Calculated properties

| Compound | Space group | System | Theory | Remark | Result | experimental value |
|---|---|---|---|---|---|---|
| ordered Mg₀.₆Hg₀.₄Te | R3m | - | DFT (PBEsol) | - | CBM effective mass 0.05 m_0 | - |
| YRu₂Ga₃ | P6/mmm | - | DFT (r2SCAN) | - | V/N 17.0 A^3/atom | - |
| KRbMgZn2Se4 | Cm | - | SevenNet-l3i5 (machine-learned potential) | - | V/N 26.9 A^3/atom | - |
| rock-salt CdS | Fm-3m | +4.5% uniaxial strain along [001] | TASK | - | theoretical electronic band gap 1.05 eV | unstrained CdS (wurtzite, zincblende): band gap 2.42 eV (300 K, direct) |
| CaLaAgS3 | P21/m | - | rSCAN | - | CBM effective mass 0.52 m_0 | - |
| ordered Ge₀.₂₅Si₀.₇₅ | P6̄m2 | -2% biaxial strain parallel to (0001) | DFT (r2SCAN) | - | theoretical electronic band gap 0.54 eV | - |
| delafossite copper gallium oxide | - | - | DFT (r2SCAN) | - | bulk modulus K 174 GPa | bulk modulus 202 GPa (delafossite, powder) |
| CaIn₂Se₄ | I422 | - | evGW0@r2SCAN | - | theoretical direct gap Eg,dir 2.952 eV | - |
| Li₂ZrP₂ | P3̄m1 | - | hybrid DFT (HSE06) | - | bulk modulus K 71 GPa | - |
| GeSi₂ | P3̄m1 | -0.5% biaxial strain parallel to (0001) | AK13 | - | theoretical electronic band gap 1.42 eV | - |
| CaPtSiGe₂ | I4mm | +1.2% biaxial strain parallel to (110) | DFT (r2SCAN) | without LO-TO splitting | top zone-centre optical mode 370 cm-1 | - |
| IrCuAl4 | I422 | - | DFT (PBEsol) | - | bulk resistivity at room temperature 17.6 micro-ohm cm | - |
| Ag₂ScBO₄ | I4̄ | [100]–[001] shear strain: +3.6% | DFT (r2SCAN) | - | average nearest-neighbor distance 1.764 Å; min. B–1NN distance 1.483 Å; d_max from B to its first coordination shell 1.485 Å | - |
| Sc2Se3 | Pnma | - | DFT (r2SCAN) | - | heat of formation -1.83 eV atom⁻¹ | - |
| MgCeSn | I4/mmm | - | DFT (r2SCAN) | - | density of states N(E) averaged over approximately EF ± 0.2 eV 0.529 states/eV per atom; spin polarisation in the vicinity of the Fermi level 46.90 %; max. atomic spin moment ms 1.048 μB | MgCeSn (Pnma): ordered moment 1.45 μB (for Ce, 2 K, neutron powder diffraction) |
| TiSi3C4 | P-4m2 | - | PET-OMat-S (machine-learned potential) | - | lowest ω_opt(Γ) (< 0 if imaginary) 169.0 cm-1; average lattice thermal conductivity at 300 K 113.5 W m-1 K-1; lattice thermal conductivity perpendicular to the c axis at 300 K 139.9 W m-1 K-1; c-axis phonon thermal conductivity κph at T = 300 K 60.78 W m-1 K-1; average lattice thermal conductivity of the isotopically pure crystal at 300 K 126.3 W m-1 K-1 | - |